We ran r2SCAN on SrCaSi (P4/nmm) and found that its lattice parameter a is 4.932 angstrom, its cell length c is 7.746 angstrom, its crystal density is 2.746 g/cm^3, its average nearest-neighbour interatomic distance is 3.070 angstrom and its mean bond length at the Si site for 5-fold coordination is 3.056 angstrom.
When neutral hydrogen at an interstitial site in Pt2 Ta5 Ti1 (P-4m2) (32-atom supercell, elemental reference states) is calculated with r2SCAN, the formation energy E<sub>f</sub> is 0.27 eV.
We ran HSE06+D3 on a sheet of ZrSn2S5Se (Cm) (2 layers) and found that its cleaving energy is 0.22 J/m².
When As1 P1 V1 W1 (Pmn2<sub>1</sub>) is calculated with HSE06, the density of states within about 0.2 eV of the Fermi energy is 0.419 states/eV per atom.
We ran LDA on a neutral native lanthanum interstitial in Ge5 La8 Sb1 (I-4) (28-atom supercell, elemental reference states) (remark: doubtful: it includes the strain energy of another functional's geometry) and found that its formation energy E<sub>f</sub> is 1.25 eV.
When Hf4CoZn (P4/mmm) is calculated with PBEsol, the calculated bandgap energy is 0.00 eV.
We ran HSE06 on the (100) surface of layered perovskite Sr2RuO4 (I4/mmm) (9.6 Å film) and found that its calculated bandgap energy is 0.00 eV.
When a neutral missing gold atom (site 3 of 3) in Au4 Ba2 Ga3 Sn1 (P-4m2) (30-atom supercell) is calculated with HSE06, the density of states within about 0.4 eV of the Fermi energy is 0.429 states/eV per atom.
We ran PBEsol on a (11-20)-oriented Co1 Cu3 Pt3 surface (R3m) (d<sub>slab</sub> = 6.6 Å) and found that its magnetic moment per atom is 0.27 Bohr magnetons per atom.
We ran PBEsol on aluminum replacing tin (4-fold site) in Ir2 Mg1 Sn2 (P2/c) (1 of 12 replaced) and found that its density of states within about 0.4 eV of the Fermi energy is 0.387 states/eV per atom.
We ran r2SCAN on a neutral Hf-on-Ga antisite (12-fold site) in Hf3Co2Ga4 (P3) (27-atom cell) and found that its mean radial displacement of the defect's first coordination shell (positive outward) is 0.044 angstrom and its largest host-atom relaxation distance is 0.127 angstrom.
When Cd3 Hg2 S4 Se1 (Imm2) is calculated with HSE06, the mean bond length at the S site for 4-fold coordination is 2.563 angstrom.
We ran N12 on Al1 Cu2 Fe1 S4 (I-4) and found that its calculated bandgap energy is 0.00 eV.
We ran PBEsol on a neutral missing germanium atom (site 7 of 9) in Ge9 Si2 Sn5 (Cm) (48-atom supercell) and found that its density of states within about 0.4 eV of the Fermi energy is 0.200 states/eV per atom.
We ran PBEsol on a (100)-oriented Ag5 Ba1 Zn2 surface (Immm) (d<sub>slab</sub> = 10.4 Å) and found that its calculated bandgap energy is 0.00 eV.
When a neutral missing lead atom (site 3 of 3) in Pb3 S1 Se3 Sn1 (P1) (32-atom supercell) is calculated with HSE06, the calculated widest gap in the density of states around E<sub>F</sub> is 0.667 eV and the calculated electronic gap between occupied and empty levels is 0.667 eV.
When the (100) surface of ZnSe (Pmmn) (4.0 Å film) is calculated with r2SCAN, the surface formation energy is 0.30 J/m². In the lab, ZnSe (F-43m) shows a surface energy of 0.6 J/m² ((110) face, fracture energy, fracture experiments).
We ran PBEsol on C1 Mn1 O3 (P2/c) (remark: not the ground state) and found that its mean atomic volume is 10.5 Å3/atom. Experimentally, C1 Mn1 O3 (R-3c) has a volume of 10.29 Å³/atom (295 K, diffraction).
We ran HSE06 on arsenic replacing germanium (site 12 of 13) in Ge13 Sn1 (P1) (1 of 26 replaced) (remark: doubtful: it includes the strain energy of another functional's geometry) and found that its substitution energy is 0.71 eV.
When a (010)-oriented S2 Sc6 Se1 Te3 surface (C2/m) (d<sub>slab</sub> = 11.6 Å) is calculated with HSE12s, the density of states within about 0.2 eV of the Fermi energy is 0.408 states/eV per atom.
We ran HSE06 on Se substituting for Po in Rb3PoH (R-3m) (1 in 7) and found that its calculated widest gap in the density of states around E<sub>F</sub> is 2.840 eV and its calculated electronic gap between occupied and empty levels is 2.840 eV.
When Ir3 Mo2 Pt3 (Pm) is calculated with MACE-MPA-0 (machine-learned potential), the compression modulus is 324 GPa.
We ran HISS on a (101)-oriented Fe2 Ru1 Zr3 surface (P4/mmm) (d<sub>slab</sub> = 9.0 Å) and found that its magnetic moment per atom is 0.50 Bohr magnetons per atom.
We ran rVV10 on Al2 C1 O1 (I-42d) and found that its hole effective mass m<sub>h</sub>* harmonically averaged over directions is 1.342 m₀.